Computed values

When WMoS2Se2 in P3m1 is calculated with rev-vdW-DF2, the calculated direct band gap is 1.400 eV. Measurements on WMoS2Se2 (alloy, P63/mmc) find an optical gap of 1.74 eV (nanostructure, UV-Vis absorbance). When monoclinic Bi2Cl8Hg3S2 in #12 (-1% biaxial strain in the (001) plane) is calculated with PBE0@PBE, the calculated direct band gap is 4.950 eV. As measured, unstrained Bi2Cl8Hg3S2 (C2/m) has a band gap of 3.26 eV (optical measurement).